According to DFT-PBEsol, Sc2AsBi (P4/mmm) has a cell volume per atom of 23 Å³/atom.
According to MACE-MPA-0 (machine-learned potential), SrBi2TiO6 (R3) (at a pressure of 6 GPa) has a cell volume per atom of 15 Å³/atom.
At the DFT-PBEsol level, Pt12FeNi2 (I4/m) shows a cell volume per atom of 14 Å³/atom.
According to DFT-PBEsol, rutile WO2 has a cell volume per atom of 11 Å³/atom. In experiments on WO2 (P21/c), the volume is 11.09 Å³/atom (diffraction).
According to rMS-RPBEl, SrMgYTaO6 (F-43m) has a cell volume per atom of 13 Å³/atom.
According to DFT (LDA), ZnSnSb2 (I-42d) has a cell volume per atom of 30 Å³/atom.
According to PET-OMat-S (machine-learned potential), CaPt2Au4 (I4/mmm) (+1.2% [110] uniaxial strain) has a cell volume per atom of 19 Å³/atom.
At the DFT (r2SCAN) level, CoPdAuAgSn4 (Cm) shows a cell volume per atom of 20 Å³/atom.